First-principles data

GaLi2Sb in Fm-3m, #225 by GGA-PBE => average volume per atom 19.2 Å3/atom
cubic strontium titanate by GGA-PBE => average volume per atom 12.3 Å3/atom; vs expt.: volume = 11.91 Å³/atom (diffraction)
MoFe in Pm-3m, #221, 1/1 superlattice by WC => average volume per atom 13.2 Å3/atom
NbTaY2O8 in P-4m2, #115, 2/2 superlattice by MACE-MPA-0 (machine-learned potential) => average volume per atom 15.3 Å3/atom
ZrHfN2 in P-6m2, #187 by GGA-PBE => average volume per atom 11.9 Å3/atom
C15 Fe2Zr by EAM (force field) => average volume per atom 13.7 Å3/atom; vs expt.: volume = 14.83 Å³/atom (diffraction)
Al3P2As in Cm, #8 by MACE-MPA-0 (machine-learned potential) => average volume per atom 21.6 Å3/atom
LiAg in R-3m, 1 + 1 superlattice by PET-OMat-S (machine-learned potential) => average volume per atom 16.6 Å3/atom; vs expt.: LiAg (Pm-3m): volume = 15.90 Å³/atom (diffraction)
CoNiP2 in P-3m1 by SevenNet-0 (machine-learned potential) => average volume per atom 12.0 Å3/atom
WHfN2 in P-6m2, #187 by GGA-PBEsol => average volume per atom 10.6 Å3/atom
Al2GaIn3Sb3As3 in Pmm2, #25, 1/1 superlattice by MACE-MPA-0 (machine-learned potential) => average volume per atom 29.5 Å3/atom
RhCo in P4/mmm, #123, 3/3 superlattice by GGA-PBE => average volume per atom 12.6 Å3/atom